Computed values

r²SCAN+U gives olivine-type CaCoGeO4 a bulk modulus K of 111 GPa.
r2SCAN predicts that B35 CoSn has a bulk modulus K of 111 GPa.
r²SCAN+U gives MgFeGe2O6 in No. 15 a bulk modulus K of 132 GPa.
r2SCAN gives V-phase Nb4Ni4Si7 a bulk modulus K of 211 GPa.
r2SCAN gives ZnAl2SnN4 in No. 121 a bulk modulus K of 181 GPa.
r²SCAN+U gives Ba8Ca7CdMo8F56 in P1 a bulk modulus K of 51 GPa.
r2SCAN predicts that LaAuS2 in No. 58 has a bulk modulus K of 52 GPa.
r²SCAN+rVV10 predicts that Ba2PbB6O12 in No. 167 has a bulk modulus K of 54 GPa.
r²SCAN+D4 predicts that orthorhombic bismuth triselenide has a bulk modulus K of 28 GPa. When Bi2Se3 (R-3m) is measured, the bulk modulus is 32.9 GPa (powder, equation-of-state fit).
r²SCAN+rVV10 gives PbCuF6 in P-1 a bulk modulus K of 37 GPa.
PBEsol gives CuIn3Sb2Te2 in P-4m2 a bulk modulus K of 46 GPa.
r2SCAN gives LaCr2B6 in No. 71 a bulk modulus K of 195 GPa.
r2SCAN gives Ba2YInTe5 in No. 36 a bulk modulus K of 30 GPa.
r2SCAN gives CuAsSe in No. 62 a bulk modulus K of 68 GPa.
r²SCAN+rVV10 predicts that Sr2Cr3As2O2 in No. 139 has a bulk modulus K of 80 GPa.
r2SCAN gives Fe5SiB2 in No. 140 a bulk modulus K of 204 GPa.
r2SCAN gives IrZn4 in No. 87 a bulk modulus K of 140 GPa.
r2SCAN predicts that Co13Ga3 in No. 38 has a bulk modulus K of 185 GPa.
r2SCAN gives HfReSi in No. 189 a bulk modulus K of 232 GPa.
r2SCAN predicts that LaNbN2 in No. 62 has a bulk modulus K of 196 GPa.
r2SCAN gives Mg7ZnSb8F40 in No. 1 a bulk modulus K of 48 GPa.
r²SCAN+rVV10 predicts that TiReB in No. 63 has a bulk modulus K of 292 GPa.
r²SCAN+rVV10 gives YRu3B2 in No. 191 a bulk modulus K of 241 GPa.
r2SCAN predicts that UPt2Si in No. 62 has a bulk modulus K of 155 GPa.